First-principles data

GaCuSSe (space group Ama2); PBE; volume 21.2 Å³ per atom
AlGaIn2Sb4 (space group Pmm2), -1% uniaxial strain along [010]; MACE-MPA-0 (machine-learned potential); volume 32.7 Å³ per atom
Ga3Al3P5As (space group Pmm2), +1% uniaxial strain along [100]; PET-MAD-S 1.6 (machine-learned potential); volume 20.9 Å³ per atom
TiMgGeO5 (space group Amm2), +2.4% biaxial strain in the (010) plane; rigid-ion Morse (force field); volume 11.5 Å³ per atom
CuAl (space group P-1), -2% uniaxial strain along [001]; CHGNet 0.3.0 (machine-learned potential); volume 13.9 Å³ per atom [measured: unstrained CuAl (C2/m): volume = 14.03 Å³/atom (diffraction)]
spinel Y2CdS4 (space group Fd-3m), at 1.5 GPa; PBEsol; volume 24.1 Å³ per atom
Cu3Au-type PtNi3; CHGNet 0.3.0 (machine-learned potential); volume 12.1 Å³ per atom
NaAsTe2 (space group P4/mbm); PBEsol; volume 26.2 Å³ per atom
tetragonal GaMn3; PET-OMat-S (machine-learned potential); volume 12.4 Å³ per atom
Cd8SSeTe6 (space group Pmm2); PBE; volume 33.6 Å³ per atom
C15 Cu2Mg; PBE; volume 14.7 Å³ per atom [measured: volume = 14.42 Å³/atom (diffraction)]
IrCu2Al3 (space group Fmm2), at 6 GPa; revPBE; volume 13.7 Å³ per atom
PdCoRu2Si8 (space group R3m), at 6 GPa; PET-OMat-S (machine-learned potential); volume 14.3 Å³ per atom
Na5PF2 (space group P4/mmm), at 12 GPa; PBE+D3(BJ); volume 14.7 Å³ per atom
ordered W0.8Mo0.2N (space group Cm), at 12 GPa; CHGNet 0.3.0 (machine-learned potential); volume 10.0 Å³ per atom
ZnCd2CaO4 (space group Cm); PBE; volume 15.9 Å³ per atom